Computed values

Within GGA-PBEsol, α-cristobalite SiO2 [P41212] is found to have an average volume per atom of 14.9 Å^3/atom. As measured, it has a volume of 14.11 Å³/atom (10 K, diffraction).

BaMgGe [P4/nmm] was studied in r²SCAN, where its a-axis lattice constant equals 4.675 Å, its c-axis length equals 7.894 Å, its density equals 4.509 g cm⁻³, its average nearest-neighbor distance ⟨d_NN⟩ equals 3.051 Å and its average nearest-neighbor distance around Ge (CN = 4) equals 2.843 Å. In experiments on it, a = 4.64, c = 7.92 Å (diffraction) and the density is 4.56 g/cm³ (anti-PbFCl type, from cell volume, X-ray).

Within r²SCAN, ZrGe2O6 (10-10) [P-31m] (12.7 Å film) is found to have an ionization energy of 7.45 eV.

Within HSE, Cu substituting for Ge in ZnGeO3 [Pnma] (1 in 8) is found to have a theoretical largest energy gap near the Fermi level of 2.035 eV, a theoretical energy gap between occupied and unoccupied states of 1.200 eV, a net spin magnetisation per cell of 1 μB and a largest single-site spin moment (m_max) of 0.573 μB.

Ag2ZnAsSe2S2 [C2] was studied in HSE (remark: doubtful: it includes the strain energy of another functional's geometry), where its ΔH_mix relative to Ag2ZnAsS4 (I-4) and Ag2ZnAsSe4 (I-4) equals 4.657 meV atom⁻¹.

Within rev-vdW-DF2, Ti3Ir (110) [Fm-3m] (6.6 Å film) is found to have a WF of 4.36 eV.

Within GW (G0W0 from HSE06), Ag2SiS3 [Cmc21] is found to have an optical transition energy (median) of 7.241 eV.

GdGa2 (11-20) [P6/mmm] (4.2 Å film) was studied in HSE (remark: doubtful: it includes the strain energy of another functional's geometry), where its surface energy γ equals 1.34 J/m2.